{"compound": "Mg4MnCd3S4Te4", "space_group": "Cm", "system": "+3% uniaxial strain along [010]", "method": "HSE06 hybrid DFT", "computed E_gap [eV]": 2.3}
{"compound": "NaBeAs", "space_group": "P4/nmm, #129", "method": "HSE06 hybrid DFT", "V/N [Å^3/atom]": 17, "measured": "NaBeAs (P63/mmc): volume = 18.85 Å³/atom (diffraction)"}
{"compound": "MgNi2Ga", "space_group": "Fm-3m, #225", "system": "same cell size and shape as MgPd2Ga", "method": "MS1", "remark": "doubtful", "net magnetic moment μ [μB/atom]": 0.3}
{"compound": "CoGe2", "space_group": "C2/m", "system": "+2% biaxial strain in the (001) plane", "method": "r²SCAN+rVV10", "electronic DOS in a window of about ±0.2 eV centered on the Fermi energy [states/eV per atom]": 0.497}
{"compound": "CrPdP", "space_group": "P-62m", "system": "spins parallel", "method": "HSE06 hybrid DFT", "net magnetic moment μ [μB/atom]": 1.1}
{"compound": "SnCd3SeTe3", "space_group": "Amm2, #38", "method": "PBEsol+D3", "electronic DOS in a window of about ±0.2 eV centered on the Fermi energy [states/eV per atom]": 0.137}
{"compound": "Ta3VC4", "space_group": "Pm-3m, #221", "system": "-0.8% [001] uniaxial strain", "method": "DFT (PBEsol)", "electronic DOS in a window of about ±0.2 eV centered on the Fermi energy [states/eV per atom]": 0.434, "strain-induced change in total energy [meV atom⁻¹]": 1.402, "axial stress under uniaxial loading (tensile positive) [GPa]": -5.108}
{"compound": "Y5P4Sb", "space_group": "R-3m", "system": "-4.5% biaxial strain in the (10-10) plane", "method": "DFT (PBEsol)", "electronic DOS in a window of about ±0.2 eV centered on the Fermi energy [states/eV per atom]": 0.166, "strain-induced change in total energy [meV atom⁻¹]": 51.03, "average in-plane stress (tensile positive) [GPa]": -7.899}